Calculated properties

orthorhombic V₃SeS (Cmcm); LDA (remark: doubtful); density of states within about 0.2 eV of the Fermi level: 0.660 states/eV per atom
triclinic FeS₆F₂ (P1̄), ferromagnetic (100) planes stacked antiferromagnetically; r²SCAN+rVV10; density: 2.887 g/cm³; mean distance to the nearest neighbour: 1.999 Å
monoclinic ZrCu (Cm), under uniaxial strain of -3% in the [001] direction; PBEsol; calculated band gap: 0.00 eV
LaScAl2O6 (P-3m1), +1.5% uniaxial strain along [11-20], other dimensions held; PBE0; onset of strong absorption (10 per μm): 6.312 eV; reflectance at 589 nm: 9.179 %; refractive index at 589 nm: 1.869; extinction coefficient at 589 nm: 0.000; refractive index at 193 nm: 2.333; extinction coefficient at 193 nm: 0.199
orthorhombic WVB₄ (Pmmm); PBEsol; elastic Debye temperature: 750.1 K
orthorhombic Sc₃Ga₂InN₆ (Amm2), +2% (001) biaxial strain; PBEsol (remark: doubtful: the gap is so narrow that the bands may be inverted); electron effective mass: 0.08 m_e
orthorhombic LuSe₂ (Pmmn), under uniaxial strain of -1.5% in the [100] direction; PBEsol; lattice constant a: 3.902 Å; lattice constant b: 3.996 Å; lattice constant c: 8.097 Å; density: 8.759 g/cm³; mean distance to the nearest neighbour: 2.849 Å; shortest distance from Lu to its first shell of neighbours: 2.882 Å
monoclinic Al₃Y₂LaO₉ (Cm); MACE-MPA-0 (machine-learned potential); lowest optical phonon at the zone centre (negative if imaginary): -146.3 cm⁻¹
tetragonal Fe₉PdMn₂ (P4/mmm); PBEsol; formation energy: 0.10 eV/atom
monoclinic GaBr₂ (C2/m); LDA; electron effective mass: 0.31 m_e
B2 PdMn (Pm3̄m), -2.4% (001) biaxial strain; r²SCAN (remark: not the ground state); density of states within about 0.2 eV of the Fermi level: 0.365 states/eV per atom; mean Fermi velocity: 6.402 10⁵ m/s; spin polarisation near the Fermi level: -24.80 %; largest spin moment on one atom: 4.259 μB; orbital moment of the most magnetic element: 0.000 μB; mean in-plane stress, positive in tension: 1.051 GPa [lab value: unstrained PdMn (CuAuI type, P4/mmm): ordered moment = 4.4 μB (for Mn, 298 K, neutron diffraction)]
CrPt5 (Pm), on the lattice of CrAu5; HSE06 (remark: doubtful: this method may have relaxed the cell to another structure than the given one); density of states within about 0.4 eV of the Fermi level: 0.710 states/eV per atom; spin polarisation near the Fermi level: -8.28 %; largest spin moment on one atom: 3.628 μB
tetragonal ordered Hf₀.₅Ti₀.₅CoGe₂ (P4mm); HSE06; bulk modulus: 144 GPa
rhombohedral IrPbF₆ (R3̄); r²SCAN; volume: 15.6 Å³/atom
trigonal Bi₂Te₃ (P3̄m1), +1% (0001) biaxial strain; PET-OMAD-S+D3(BJ) (machine-learned potential); energy relative to the unstrained cell: 1.193 meV/atom; mean in-plane stress, positive in tension: 0.552 GPa
rhombohedral NiScO₃ (R3̄c); TM (remark: doubtful: it includes the strain energy of another functional's geometry); formation energy: -2.17 eV/atom
rhombohedral GaHf₂C (R3m); PBEsol (remark: doubtful: the average over energy may be far from the value at the Fermi level itself, and can even change the other way); density of states within about 0.2 eV of the Fermi level: 0.273 states/eV per atom
Ag3AsS4 (Pmn21), +6.75% shear strain between [100] and [010]; r²SCAN50; calculated smallest direct gap: 4.362 eV
orthorhombic Ta₂MgS₄ (Pnnm); PET-OMat-S (machine-learned potential); bulk modulus: 93 GPa
YScAl6 (P4/mmm); PBEsol; volume: 17.8 Å³/atom
GdRhGa (P-62m); r²SCAN; formation energy: -0.87 eV/atom
fluorite-type SiO₂; evGW0@r²SCAN; calculated smallest direct gap: 3.737 eV [lab value: SiO2 (P42/mnm): optical gap = 8.75 eV (single crystal, 290 K, optical absorption threshold)]
tetragonal Ir₂ScHf (P4₂/mmc); PBEsol; formation energy: -0.93 eV/atom
orthorhombic ordered Ba₀.₅Ca₀.₅TiO₃ (Pmm2), +1.2% (100) biaxial strain; HSE06; calculated band gap: 3.90 eV
CoIn2Si2 (C2/m), on the lattice of CoAl2Si2; r²SCAN; mean distance to the nearest neighbour: 2.362 Å; mean distance from the In site to its first shell of neighbours: 2.752 Å
tetragonal Ni₃Co (I4/mmm); PET-OMat-S (machine-learned potential); elastic constant C44: 133.2 GPa; Poisson's ratio (Hill average): 0.286; longitudinal speed of sound in a polycrystal: 5.943 km/s; transverse speed of sound in a polycrystal: 3.254 km/s; elastic Debye temperature: 489.0 K
orthorhombic PdMo (Pmma); HSE06; density of states within about 0.2 eV of the Fermi level: 0.504 states/eV per atom; mean Fermi velocity: 5.870 10⁵ m/s
In3GaAsSb3 (R3m), +0.8% biaxial strain in the (10-10) plane; PBEsol; energy relative to the unstrained cell: 0.959 meV/atom; mean in-plane stress, positive in tension: 0.647 GPa
orthorhombic Ni₂W₃Ta (Cmmm); PBEsol; formation energy: 0.01 eV/atom
cubic MgKCl₃ (Pm3̄m); HSE03; calculated band gap: 5.54 eV
tetragonal SnLi₂MgS₄ (I4̄2m); MACE-MPA-0 (machine-learned potential); bulk modulus: 37 GPa
rhombohedral WNbS₄ (R3m); TPSS; calculated band gap: 0.00 eV